First-principles data

* AlN [No. 216], biaxially strained by -2% in the (111) plane: GW (G0W0 from PBE) calculated E_g (direct) 5.964 eV [measured: AlN (F-43m): smallest direct gap = 5.93 eV (film, spectroscopic ellipsometry)]